B20 NiSi (No. 198), under biaxial strain of +1% in the (001) plane / LDA / volume 11.0 Å³/atom; vs measured: unstrained NiSi (Pnma): volume = 12.15 Å³/atom (diffraction)